DFT results

[r2SCAN] LuGaO3 in R-3, rhombohedral: ΔEf = -2.88 eV per atom
[r2SCAN] In2Se3 in Cmc21, orthorhombic: shear modulus G = 10 GPa, modulus of elasticity = 26 GPa
[r2SCAN] Si4O7S2 in C2, monoclinic, (001) surface: E_surf = 1.21 J/m2
[r2SCAN] La3Ru in Pnma, orthorhombic, (010) surface: ΔE_ads of undissociated CH4 at the r²SCAN level = -0.10 eV
[r2SCAN] HfZrRu4Si2 in P4/mmm, tetragonal: compression modulus = 241 GPa
[r2SCAN] LaOI in R-3m, rhombohedral: shear modulus G = 13 GPa, modulus of elasticity = 32 GPa
[HSE06] Lu4Sc4GaAl7O24 in I41/a, tetragonal: ΔEf = -3.36 eV per atom
[r2SCAN] RbZnP in P63/mmc: average volume per atom = 26.1 A^3/atom
[r2SCAN] Ba8Ca3HgSe4O24 in Pm-3m: ΔEf = -2.20 eV per atom
[PBEsol] MgPtGe in P-62m, hexagonal, (30-32) surface: E_surf = 1.12 J/m2
[G0W0 from r²SCAN (with r²SCAN's spin-orbit coupling added)] Pb2YNbO6 in C2/c, monoclinic: calculated lowest direct G₀W₀ quasiparticle gap including SOC = 3.67 eV, smallest vertical gap minus band gap by single-shot GW including spin-orbit effects = 0.02 eV
[HSE06+D3] PbIn2Te4 in R-3m, rhombohedral: calculated smallest direct gap = 1.26 eV, calculated Eg^SOC = 0.66 eV, theoretical density = 6.39 g/cm3, E_compound − E_competing phases = 73 meV/atom
[HSE06] spinel Li2MgMn3O8: calculated smallest direct gap = 4.00 eV
[an optimally tuned hybrid with spin-orbit coupling] Li5GaGe2O8 in P21, monoclinic: calculated electronic band gap = 6.68 eV
[r2SCAN] Li7Ti12CuB32Cl in R3m, rhombohedral: average volume per atom = 9.9 A^3/atom
[r²SCAN+U] FeAl12Mo11O36 in Cm, monoclinic: ΔEf = -2.56 eV per atom
[r2SCAN] Sm2Os3Zn in P63/mmc, hexagonal: ΔEf = -0.22 eV per atom
[the study of a defect (r²SCAN+rVV10, against HSE06's band edges)] Cs5Cd4As2Te2I3 in P4/mmm, tetragonal, V(Te): defect formation energy at mid-gap under the most favorable growth conditions = 0.88 eV
[HSE06] ZnAlSbTe in Pmn21, orthorhombic: calculated smallest direct gap = 2.22 eV, calculated Eg^SOC = 1.96 eV
[r2SCAN] Rh2SnTe in P21/m, monoclinic, (001) surface (remark: on (001), next to Rh): r2SCAN activation energy for dissociation of adsorbed H2 = 0.07 eV, H2 dissociation TS energy (r2SCAN) = -0.38 eV, dissociative chemisorption energy of H2 with fragments on neighbouring sites at the r²SCAN level = -0.42 eV
[r2SCAN] Sc2Al2C3 in R-3m, rhombohedral: ΔEf = -0.60 eV per atom
[r2SCAN] Hf3ZrC3N in Pm-3m, cubic: theoretical density = 11.32 g/cm3, E_compound − E_competing phases = 14 meV/atom, E_coh = 7.87 eV per atom, Fermi-level density of states = 0.17 per eV per atom
[r²SCAN+D4] H2Si2O3 in Ccc2, orthorhombic: magnetization M = 0.00 μB/atom
[r²SCAN+rVV10] CdZn2Sn3N6 in Pna21, orthorhombic: compression modulus = 147 GPa
[r²SCAN+rVV10] ZnGeP2 in R3m, rhombohedral: compression modulus = 81 GPa; vs experiment: ZnGeP2 (I-42d): bulk modulus = 79 GPa (energy-dispersive x-ray diffraction in a diamond anvil cell)
[r2SCAN] V36Au12C25 in P31m, trigonal: average volume per atom = 11.2 A^3/atom
[r2SCAN] CuZr2N3 in P63/mmc, hexagonal: compression modulus = 201 GPa
[PBE0] ZrTcC2 in Pnma, orthorhombic: calculated electronic band gap = 0.00 eV
[r2SCAN] antiferrodistortive SrTiO3: theoretical density = 5.11 g/cm3, E_compound − E_competing phases = -47 meV/atom, E_coh = 6.45 eV per atom; vs experiment: SrTiO3 (Pm-3m): density = 5.1 g/cm³
[r2SCAN] Rb2Ba3Mo3Re2O20 in I41/a, tetragonal: theoretical density = 4.98 g/cm3, E_compound − E_competing phases = 11 meV/atom, E_coh = 5.68 eV per atom
[r2SCAN] Rb2AcF5 in Cmcm: average volume per atom = 19.8 A^3/atom
[r²SCANh] InAlN2 in Pmc21, orthorhombic: average volume per atom = 12.7 A^3/atom